Calculations on monoclinic Ag$_{3}$AlSr$_{2}$ (Cm) with PET-MAD-S 1.6 (machine-learned potential) yield a bulk modulus of 41 GPa.
Calculations on Rh4AgLi (Pmmm) with HISS+SOC yield a DOS within ~0.2 eV of E$_{F}$ of 0.532 states/eV per atom.
Calculations on YGa2Si2 (P-3m1) with PET-OMat-S (machine-learned potential) (remark: without LO-TO splitting) yield a highest phonon wavenumber at q = 0 (without LO–TO splitting) of 293 cm-1.
Calculations on Sc3B4 (Immm) with DFT-r2SCAN yield an average volume per atom of 12.0 Å^3/atom.
Calculations on cubic NiTa$_{3}$ (Pm$\bar{3}$n) with r2SCAN+rVV10 yield an average volume per atom of 16.1 Å^3/atom.
Measurements on unstrained TiO2 (anatase, I41/amd) find a smallest direct gap of 3.98 eV (experiment quoted from earlier work). With DFT-PBEsol, we obtain for anatase TiO2 (I41/amd) (+1% uniaxial strain along [110]) a calculated minimum direct band gap of 2.400 eV.
Calculations on cubic AuCu$_{4}$Hf (F$\bar{4}$3m) with optB88-vdW yield a DOS within ~0.2 eV of E$_{F}$ of 0.504 states/eV per atom.
Calculations on orthorhombic AgBaLaS$_{3}$ (Cmcm) (-3% uniaxial deformation along [001]) with r2SCAN+SOC yield an energy difference ΔE with respect to the unstrained lattice of 5.829 meV/atom and a stress along the uniaxial loading direction (positive for tension) of -2.387 GPa.
With DFT (LDA), we obtain for T′-phase lanthanum copper oxide (-0.75% (100) biaxial strain) a DOS within ~0.2 eV of E$_{F}$ of 0.199 states/eV per atom, an energy difference ΔE with respect to the unstrained lattice of 1.084 meV/atom and a direction-averaged in-plane stress σ$_{ip}$ (positive for tension) of -1.700 GPa.
With MACE-MPA-0 (machine-learned potential), we obtain for monoclinic CuRhTi (C2/c) an average volume per atom of 14.1 Å^3/atom.
In the lab, unstrained SiO2 (P3221) shows a volume of 12.57 Å³/atom (diffraction). With PET-MAD-S 1.6+D3(BJ) (machine-learned potential), we obtain for β-cristobalite silicon(IV) oxide (I$\bar{4}$2d) (-2% uniaxial deformation along [110]) an average volume per atom of 14.4 Å^3/atom.
With DFT-r2SCAN, we obtain for tetragonal Hf$_{2}$O$_{8}$PbZr (I$\bar{4}$) an average volume per atom of 11.6 Å^3/atom.
Calculations on orthorhombic C$_{2}$Ge$_{6}$PbSi$_{7}$ (Imm2) (-0.8% uniaxial deformation along [001]) with DFT-PBEsol yield an average volume per atom of 18.5 Å^3/atom.
As measured, LiAlO2 (P41212) has a volume of 10.52 Å³/atom (diffraction). With AM05, we obtain for tetragonal lithium aluminium oxide (LiAlO$_{2}$) (I$\bar{4}$2d) an average volume per atom of 10.2 Å^3/atom.
Calculations on cubic AsPdY (F$\bar{4}$3m) with DFT-r2SCAN yield an average volume per atom of 21.3 Å^3/atom.
With DFT-r2SCAN, we obtain for tetragonal GePtZr$_{4}$ (I422) a formation energy per atom of -0.77 eV atom⁻¹.